We ran r²SCAN on Ti4GeC2P [P-6m2] (+1% uniaxial strain along [11-20]) and found that its volume is 13.1 Å³ per atom.
When MgGa2GeO6 [R3] is calculated with SevenNet-0 (machine-learned potential), the volume is 10.1 Å³ per atom.
We ran HSE on YAlO3 [R-3c] and found that its volume is 10.1 Å³ per atom. When YAlO3 (P63/mmc) is measured, the volume is 12.34 Å³/atom (diffraction).
When Ni3CuAl3 [R3m] is calculated with SevenNet-0 (machine-learned potential), the volume is 13.0 Å³ per atom.
We ran GGA-PBEsol on Cu2CdGeS3Te [Cm] and found that its volume is 21.3 Å³ per atom.
We ran HSE03 on LaCo2As2 [I4/mmm] (remark: doubtful) and found that its volume is 17.0 Å³ per atom. Measurements on it find a volume of 17.21 Å³/atom (298 K, diffraction).
We ran r²SCAN on W2Mo2CrN5 [P3m1] (P = 10 GPa) and found that its volume is 9.6 Å³ per atom.
We ran PET-MAD-S 1.6 (machine-learned potential) on InSe [I4/mmm] ((110)-plane biaxial strain: -3%) and found that its volume is 23.9 Å³ per atom.
We ran OFR2 on NbPt8 [I4/mmm] and found that its volume is 15.2 Å³ per atom.
When Mn2FePtPd2 [P4mm] (+1.5% uniaxial strain parallel to [110]) is calculated with GGA-PBEsol (remark: not the ground state), the volume is 14.1 Å³ per atom.
When InNiSb [F-43m] is calculated with WC, the volume is 19.8 Å³ per atom.
We ran MACE-MPA-0 (machine-learned potential) on ordered Sc2MnFeSi1.5Ge0.5 [Pm] ((010)-plane biaxial strain: -1.5%) (remark: doubtful: it relaxed to a cell whose proportions differ from the given one's by over 8%) and found that its volume is 15.2 Å³ per atom.
When ordered Sr0.25Ca1.75Ni [P1] ((100)-plane biaxial strain: +4.5%) is calculated with GGA-PBEsol, the volume is 30.1 Å³ per atom.
When ordered AuIn0.5Ga0.5Te2 [I-42m] is calculated with PET-OMAD-S (machine-learned potential), the volume is 31.3 Å³ per atom.
We ran PET-MAD-S 1.6 (machine-learned potential) on Ti3TaIn2C2 [P3m1] and found that its volume is 15.1 Å³ per atom.
We ran GGA-PBEsol on Sc5CuSe6S2 [R3m] and found that its volume is 22.7 Å³ per atom.
We ran optB88-vdW on Nb2Mo2CN3 [P3m1] (P = 6 GPa) and found that its volume is 10.7 Å³ per atom.
We ran GGA-PBEsol on MgCoAu2B [P4/mmm] and found that its volume is 14.3 Å³ per atom.
We ran optPBE-vdW on Mo3VS7Te [Pm] and found that its volume is 19.5 Å³ per atom.
When Hg3PbS2Se2 [Cmm2] is calculated with MS2, the volume is 27.9 Å³ per atom.
When Sc4RuCo3 [P4/mmm] is calculated with rMS-RPBEl, the volume is 15.6 Å³ per atom.
When AgAuB2S4 [I-4] is calculated with GGA-PBEsol, the volume is 15.6 Å³ per atom.
We ran HSE on ordered Ba0.5Sr0.5Se0.75Te0.25 [I4/mmm] (P = 2 GPa) and found that its volume is 34.1 Å³ per atom.
We ran GGA-PBEsol on Zr3HfCN3 [P4/mmm] and found that its volume is 11.9 Å³ per atom.
When Cr2AsTe6 [P-31m] is calculated with GGA-PBEsol, the volume is 25.2 Å³ per atom.
When Co2Cu3Pt3 [Pm] is calculated with EAM (force field), the volume is 12.3 Å³ per atom.
When SnPtS3Te [P3m1] is calculated with DFT-LDA, the volume is 21.2 Å³ per atom.
When In2GaBNP3 [P1] ((010)-plane biaxial strain: -2%) is calculated with HSE, the volume is 17.0 Å³ per atom.
We ran GGA-PBEsol on La4Y2Ge3Se3 [C2/m] and found that its volume is 27.1 Å³ per atom.
When NbMo6 [Fmmm] is calculated with GGA-PBEsol, the volume is 15.6 Å³ per atom.
We ran HSE on LaYAsSb [R3m] and found that its volume is 29.5 Å³ per atom.
When SnSi5 [P3m1] is calculated with DFT-LDA, the volume is 21.5 Å³ per atom.